DFT results

Compound; Space group; Functional; Result; experiment
VLaI5O16; P21/c, no. 14; RPBE; "lattice constant a 7.996 Å; lattice constant b 18.680 Å; lattice constant c 13.168 Å; cell angle β 123.31 degrees"; -
rock-salt BaSe; Fm-3m, no. 225; SCAN; volume 36.5 Å³ per atom; volume 35.94 Å³/atom (diffraction)
L12 PdAu3; Pm-3m; B3LYP; lattice constant a 4.164 Å; -
B1 CeN; -; SCAN; lattice constant a 5.056 Å; a = 5.01 Å (NaCl type)